Calculated properties

At the r²SCAN level, intermetallic Au12Ag3Cu [P4/mmm, #123] shows a N(E) within ~0.4 eV of E_F of 0.277 states/eV per atom.
According to vdW-DF3-opt1, a V_In^{×} center in iridium indium boride Ir3InB [Pm-3m, #221] (40 atoms/cell) has a N(E) within ~0.4 eV of E_F of 0.458 states/eV per atom.
In the lab, UAsS (P4/nmm) shows an ordered moment of 1.24 μB (for U, 4 K, neutron powder diffraction). At the GGA-PBEsol level, UAsS [P4/nmm] shows a N(E) within ~0.2 eV of E_F of 1.620 states/eV per atom, a spin polarization ratio near the Fermi energy of 78.68 % and a maximum site-projected spin moment of 1.855 μB.
In the lab, Cd0.75Hg0.25Te (alloy, F-43m) shows an optical gap of 1.15 eV (film, electrodeposited as x = 0.72, annealed at 300 C with Hg loss, optical absorption). According to GW (G0W0@PBEsol), a Se_Te center (next to 2 Cd and 2 Hg) in ordered Cd0.75Hg0.25Te [P-4m2, #115] (dopant: Se, 12.5%) (remark: doubtful: differences from other cells or methods may come from unequal k-meshes, smearings or other settings) has a calculated width of the largest electronic gap close to E_F of 0.696 eV and a calculated HOMO-LUMO gap of 0.696 eV.
At the GGA-PBEsol level, a V_O^{×} center (2-fold site) in barium calcium tantalum oxide BaCaTa2O6 [P4/mmm, #123] (30-atom supercell, referenced to the pure elements) (remark: doubtful: a label or description may not fit the structure that was computed) shows a formation enthalpy of 5.4 eV.
According to AM05, a (11-20) slab of copper chromium sulfide CuCrS2 [R3m, #160] (t_film = 3.5 Å) has a net magnetization of 0.8 μB per atom.
According to v2-sregTM, a (0 1 0) slab of cementite-type Cr3C (t_film = 16.5 Å) has a vacuum work function of 4.3 eV.
According to SevenNet-l3i5 (machine-learned potential), intermetallic Mg2Pd5Ag3Au2 [Cm, #8] has an atomic volume of 17 Å3/atom.
According to r²SCAN, a Mn_Sc center in scandium indium aluminum oxide ScIn2AlO6 [C2/m, #12] (substituted fraction x = 1/4) has a total spin magnetic moment of the cell of 4 μB and a maximum site-projected spin moment of 3.470 μB.
At the DFT-LDA level, a (11-20) slab of SrZrPI [R3m, #160] (t_film = 6.1 Å) shows a vacuum work function of 2.9 eV.
According to GGA-PBEsol, a (0001) slab of intermetallic ZrZn3 [P6_3/mmc, #194] (t_film = 4.3 Å) has a calculated band-gap energy of 0.0 eV.
At the PET-OMat-S (machine-learned potential) level, a Pt_Te^{×} center in PtSTe [C2/m, #12] (36-atom supercell, referenced to the pure elements) (remark: doubtful: it includes the strain energy of another functional's geometry) shows a formation enthalpy of 1.5 eV.